HSE06@PBE run on ordered Sn0.5Si0.5O2 (P-42_1m, no. 113) finished: theoretical Eg = 3.92 eV
PBEsol run on YScTa2O8 (P2) finished: avg. distance from Y to its 8 NNs = 2.429 Å, avg. distance from Sc to its 8 NNs = 2.373 Å
PBEsol run on C54-titanium disilicide (0 0 1), 8.6 Å film finished: WF = 3.55 eV [experiment: TiSi2 (Fddd): work function 3.95 eV]
PBEsol+D3(BJ) run on Sn2S3Se (Pm), sheet, 3 layers (remark: doubtful) finished: IP = 6.12 eV
PET-OMat-S (machine-learned potential) run on InAl2P2As (P3m1), (11-20) surface, 8.0 Å film finished: surface energy σ = 0.60 J/m²
r2SCAN+D4 run on zinc-blende gallium antimonide (1 1 0) (F-43m, no. 216), 6.6 Å film finished: IP = 4.77 eV [experiment: ionisation energy 4.91 eV ((110) face)]
PBE run on gallium telluride (GaTe), neutral Ga on the Te site in a sheet, 36-atom cell (remark: doubtful) finished: WF = 4.67 eV
PBE run on niobium monoxide (NbO) (Pm-3m, no. 221), (1 1 0) facet, 9.9 Å film (remark: doubtful: it includes the strain energy of another functional's geometry) finished: surface energy σ = 2.44 J/m²
PBE run on FeB-type HfSi (Pnma), (100) surface, 10.2 Å film (remark: doubtful: it includes the strain energy of another functional's geometry) finished: surface energy σ = 2.53 J/m²
rSCAN run on ordered Sn0.25Ge0.75O2 (Immm, no. 71), neutral Ge-site vacancy (site 2 of 2), 36-atom cell finished: net magnetic moment of the simulation cell (spin only) = 4 Bohr magnetons, largest on-site spin moment = 0.515 Bohr magnetons
PBEsol run on HfSn2GeSi2N8 (Pm, no. 6) finished: cell volume per atom = 13.5 Å³/atom
optB88-vdW run on niobium disulfide (NbS2) (P6_3/mmc, no. 194), neutral S-site vacancy, 24-atom cell, S-rich (remark: doubtful: it includes the strain energy of another functional's geometry) finished: energy of formation = 2.73 eV